Simulation summary

Calculations on Sc5Al2N7 (#166) (under biaxial strain of +0.5% in the (0001) plane) with PET-OMAD-S (machine-learned potential) yield a volume of 10.4 Å³ per atom.
With LAK, we obtain for Ge (R-3m) a volume of 20.4 Å³ per atom. Measurements on Ge (Fd-3m) find a volume of 22.63 Å³/atom (298 K, diffraction).
Calculations on LiHfIrSi (F-43m) with PBEsol yield a volume of 14.4 Å³ per atom.
Calculations on stannite Cu2ZnGeS4 (under biaxial strain of -1% in the (001) plane) with HSE06 yield a volume of 18.7 Å³ per atom.